Calculated properties

formula & symmetry & system & theory & result & expt. \\
\hline
MgPb3Se4 & R-3m & - & r2SCAN & electron band mass 0.25 m0 & - \\
orthorhombic gadolinium scandium oxide & - & +3% uniaxial strain along [100] & TASK & magnetic moment per atom 1.40 μB per atom & - \\
CuNb2Si2 & Immm & - & HSE06 & calculated band gap Eg 0.00 eV & - \\
Ba2SrCaTe4 & I4/mmm & - & LDA & average electronic part of the relative permittivity 6.319; polarization-averaged long-wavelength refractive index 2.514; signed birefringence (nε − nω) -0.001 & - \\
TaNb2Ru3Ni3Cu3 & P-1 & - & HSE06 & E_f -0.19 eV/atom & - \\
N2OScTa & Fmm2 & - & PBEsol & E_f -1.82 eV/atom & - \\
BaSrNb4O12 & P2/m & - & WC & calculated band gap Eg 2.60 eV & Sr0.5Ba0.5Nb2O6 (tetragonal tungsten bronze, P4bm): band gap = 3.26 eV (ceramic, spectroscopic ellipsometry) \\
Ba3NF3 & P21/m & - & HISS+SOC & calculated band gap Eg 2.63 eV & - \\